Simulation summary

| formula | space group | case | theory | remark | result | experimental value |
|---|---|---|---|---|---|---|
| CsCl-type PdCa | - | - | LDA | - | mean density of states in a window of roughly ±0.2 eV centred on E_F 0.384 states/eV per atom; mean Fermi velocity ⟨v_F⟩ 6.291 10⁵ m/s; directionally averaged bare plasma frequency 4.652 eV; ρ_0λ averaged over transport directions 16.82 10⁻¹⁶ Ω m²; isotropic shear modulus μ (Hill approximation) 23.77 GPa; VRH-averaged elastic modulus E 64.39 GPa | - |
| NbMo2CN2 | P-6m2 | - | PBE | - | mean density of states in a window of roughly ±0.2 eV centred on E_F 0.306 states/eV per atom | - |
| Al | - | -0.5% biaxial strain in the (110) plane | RPBE | - | mean density of states in a window of roughly ±0.2 eV centred on E_F 0.412 states/eV per atom; mean Fermi velocity ⟨v_F⟩ 14.36 10⁵ m/s; directionally averaged bare plasma frequency 12.47 eV; ρ_0λ averaged over transport directions 5.045 10⁻¹⁶ Ω m² | unstrained Al (Fm-3m): plasma energy = 12.5 eV (298 K, intraband Drude strength, optical), product of resistivity and mean free path = 7.6 10⁻¹⁶ Ω m² (single crystal, by Fuchs' model, residual resistivity against thickness) |
| L21 ZrNi₂In | - | - | LDA | - | mean density of states in a window of roughly ±0.2 eV centred on E_F 0.778 states/eV per atom; mean Fermi velocity ⟨v_F⟩ 3.439 10⁵ m/s | - |
| cubic PbSn₂ | Fm3̄m | - | PBEsol | - | mean density of states in a window of roughly ±0.2 eV centred on E_F 0.422 states/eV per atom; C11 35.09 GPa; C12 45.50 GPa; C44 -8.83 GPa | - |
| Mo | Im-3m | +1.5% shear strain between [110] and [001] | PW91 | - | mean density of states in a window of roughly ±0.2 eV centred on E_F 0.621 states/eV per atom; mean Fermi velocity ⟨v_F⟩ 8.086 10⁵ m/s; directionally averaged bare plasma frequency 8.930 eV; ρ_0λ averaged over transport directions 5.748 10⁻¹⁶ Ω m² | Mo (Im-3m): product of resistivity and mean free path = 7.7 10⁻¹⁶ Ω m² (film, 295 K, by Fuchs' model, Fuchs-Sondheimer fit of resistivity against thickness); unstrained Mo (Im-3m): plasma energy = 7.5 eV |
| tetragonal TiTaMoAl₅ | P4/mmm | - | PBEsol | - | mean density of states in a window of roughly ±0.2 eV centred on E_F 0.618 states/eV per atom; isotropic shear modulus μ (Hill approximation) 62.39 GPa; VRH-averaged elastic modulus E 162.6 GPa; C11 183.9 GPa; C12 151.5 GPa; C13 92.92 GPa | - |
| cubic TiLi₂Al | Fm3̄m | - | r²SCAN | - | mean density of states in a window of roughly ±0.2 eV centred on E_F 0.550 states/eV per atom; mean Fermi velocity ⟨v_F⟩ 3.544 10⁵ m/s; isotropic shear modulus μ (Hill approximation) 50.02 GPa; VRH-averaged elastic modulus E 118.3 GPa; C11 95.68 GPa; C12 45.15 GPa | - |
| cubic Ni₃Si | Pm3̄m | at 6 GPa | PBEsol | doubtful | mean density of states in a window of roughly ±0.2 eV centred on E_F 0.445 states/eV per atom | - |
| fluorite-type PtAl₂ | - | at 4.5 GPa | LDA | - | mean density of states in a window of roughly ±0.2 eV centred on E_F 0.380 states/eV per atom; mean Fermi velocity ⟨v_F⟩ 10.07 10⁵ m/s | - |
| L10 PdCd | - | - | PBEsol | - | mean density of states in a window of roughly ±0.2 eV centred on E_F 0.243 states/eV per atom; mean Fermi velocity ⟨v_F⟩ 11.14 10⁵ m/s; isotropic shear modulus μ (Hill approximation) 45.67 GPa; VRH-averaged elastic modulus E 123.5 GPa; C11 189.6 GPa; C12 95.15 GPa | - |
| tetragonal In₂Ni | I4/mcm | - | LDA | doubtful | mean density of states in a window of roughly ±0.2 eV centred on E_F 0.435 states/eV per atom | - |
| body-centered cubic Pb | - | - | PBEsol | - | mean density of states in a window of roughly ±0.2 eV centred on E_F 0.577 states/eV per atom; mean Fermi velocity ⟨v_F⟩ 13.45 10⁵ m/s | - |
| trigonal Ga₂NP | P3m1 | - | revTPSS | - | mean density of states in a window of roughly ±0.2 eV centred on E_F 0.082 states/eV per atom | - |
| tetragonal TiAgAl₂ | I4̄m2 | - | PBEsol | - | mean density of states in a window of roughly ±0.2 eV centred on E_F 0.761 states/eV per atom; mean Fermi velocity ⟨v_F⟩ 3.801 10⁵ m/s; isotropic shear modulus μ (Hill approximation) 53.66 GPa; VRH-averaged elastic modulus E 139.1 GPa; C11 169.9 GPa; C12 95.86 GPa | - |
| trigonal NiCuAl | P3m1 | - | PBEsol | - | mean density of states in a window of roughly ±0.2 eV centred on E_F 0.536 states/eV per atom; mean Fermi velocity ⟨v_F⟩ 4.859 10⁵ m/s; isotropic shear modulus μ (Hill approximation) 59.07 GPa; VRH-averaged elastic modulus E 156.9 GPa; C11 232.6 GPa; C12 109.0 GPa | - |
| Ir | - | - | rev-vdW-DF2 | - | mean density of states in a window of roughly ±0.2 eV centred on E_F 0.948 states/eV per atom; mean Fermi velocity ⟨v_F⟩ 7.676 10⁵ m/s; directionally averaged bare plasma frequency 10.48 eV; ρ_0λ averaged over transport directions 3.717 10⁻¹⁶ Ω m² | Ir (Fm-3m): product of resistivity and mean free path = 3.8 10⁻¹⁶ Ω m² (film, 295 K, by Fuchs' model, Fuchs-Sondheimer fit of resistivity against thickness) |
| C54 TiSi₂ | Fddd | - | r²SCAN | - | mean density of states in a window of roughly ±0.2 eV centred on E_F 0.342 states/eV per atom; directionally averaged bare plasma frequency 5.308 eV; ρ_0λ averaged over transport directions 12.25 10⁻¹⁶ Ω m² | plasma energy = 4.2 eV (Drude fit to optical constants) |
| beta-LiAl | - | +2% uniaxial strain along [110] | LDA | - | mean density of states in a window of roughly ±0.2 eV centred on E_F 0.168 states/eV per atom; mean Fermi velocity ⟨v_F⟩ 5.712 10⁵ m/s; strain energy 1.677 meV atom⁻¹; uniaxial normal stress (compression negative) 1.792 GPa | - |
| tetragonal TaAgCuAl | P4mm | - | LDA | - | mean density of states in a window of roughly ±0.2 eV centred on E_F 0.295 states/eV per atom; mean Fermi velocity ⟨v_F⟩ 6.449 10⁵ m/s | - |
| trigonal TaNbSi | P3m1 | - | PW91 | - | mean density of states in a window of roughly ±0.2 eV centred on E_F 0.491 states/eV per atom; mean Fermi velocity ⟨v_F⟩ 5.259 10⁵ m/s; directionally averaged bare plasma frequency 4.826 eV; ω_p (basal plane) 5.113 eV; bare c-axis plasma frequency ω_p,c 4.195 eV; ρ_0λ averaged over transport directions 13.04 10⁻¹⁶ Ω m² | - |
| antiperovskite La₃InN | - | - | rev-vdW-DF2 | - | mean density of states in a window of roughly ±0.2 eV centred on E_F 0.481 states/eV per atom | - |
| rock-salt ScN | - | +0.75% biaxial strain in the (001) plane | PBEsol | - | mean density of states in a window of roughly ±0.2 eV centred on E_F 0.028 states/eV per atom; strain energy 1.831 meV atom⁻¹; mean biaxial stress (tension positive) 3.427 GPa | - |
| trigonal NiTi₂ | P3̄m1 | - | RPBE | - | mean density of states in a window of roughly ±0.2 eV centred on E_F 1.175 states/eV per atom; mean Fermi velocity ⟨v_F⟩ 2.889 10⁵ m/s | - |
| tetragonal TiWPtCu | P4mm | - | WC | - | mean density of states in a window of roughly ±0.2 eV centred on E_F 1.010 states/eV per atom; mean Fermi velocity ⟨v_F⟩ 2.153 10⁵ m/s | - |
| BP | Fm-3m | - | WC | - | mean density of states in a window of roughly ±0.2 eV centred on E_F 0.375 states/eV per atom; mean Fermi velocity ⟨v_F⟩ 10.94 10⁵ m/s; energy difference ΔE with respect to the zincblende phase 1013 meV atom⁻¹ | - |
| Ag | - | - | PBE | - | mean density of states in a window of roughly ±0.2 eV centred on E_F 0.275 states/eV per atom; mean Fermi velocity ⟨v_F⟩ 13.93 10⁵ m/s | - |
| trigonal ZrTa₂C₃ | P3̄m1 | - | PBE | - | mean density of states in a window of roughly ±0.2 eV centred on E_F 0.288 states/eV per atom | - |
| hexagonal TaTiC₂ | P6̄m2 | - | PBEsol | - | mean density of states in a window of roughly ±0.2 eV centred on E_F 0.287 states/eV per atom; mean Fermi velocity ⟨v_F⟩ 6.069 10⁵ m/s; directionally averaged bare plasma frequency 4.912 eV; ω_p (basal plane) 3.757 eV; bare c-axis plasma frequency ω_p,c 6.646 eV; ρ_0λ averaged over transport directions 12.97 10⁻¹⁶ Ω m² | - |
| trigonal CuRu₃Al₂ | P3̄m1 | - | PW91 | - | mean density of states in a window of roughly ±0.2 eV centred on E_F 1.130 states/eV per atom | - |
| rhombohedral MoGeC₂ | R3m | - | r²SCAN+SOC | - | mean density of states in a window of roughly ±0.2 eV centred on E_F 0.356 states/eV per atom; mean Fermi velocity ⟨v_F⟩ 3.236 10⁵ m/s | - |
| AlB2-type ScB₂ | P6/mmm | - | r²SCAN | - | mean density of states in a window of roughly ±0.2 eV centred on E_F 0.281 states/eV per atom; mean Fermi velocity ⟨v_F⟩ 6.309 10⁵ m/s; directionally averaged bare plasma frequency 5.576 eV; ω_p (basal plane) 5.694 eV; bare c-axis plasma frequency ω_p,c 5.332 eV; ρ_0λ averaged over transport directions 10.57 10⁻¹⁶ Ω m² | - |